First-principles data

| crystal | symmetry | case | method | result | measured |
|---|---|---|---|---|---|
| Ca2Ir2Al | Immm | +1.5% uniaxial strain along [001] | r²SCAN | density of states within about 0.2 eV of the Fermi level 0.421 states/eV per atom; energy relative to the unstrained cell 1.473 meV/atom; uniaxial stress, positive in tension 1.598 GPa | - |
| MoPd5Si4 | P4/mmm, No. 123 | - | rev-vdW-DF2 | density of states within about 0.2 eV of the Fermi level 0.488 states/eV per atom | - |
| 1T-silicon ditelluride | - | uniaxially strained by -3% along [11-20] | LDA | density of states within about 0.2 eV of the Fermi level 0.444 states/eV per atom; mean Fermi velocity 5.569 10⁵ m/s | - |
| beta-manganese dioxide | - | (001) in-plane biaxial strain of +1.5%, no out-of-plane cell relaxation | LDA | density of states within about 0.2 eV of the Fermi level 0.261 states/eV per atom; largest spin moment on one atom 2.637 μB | unstrained MnO2 (P42/mnm): ordered moment = 2.34 μB (for Mn) |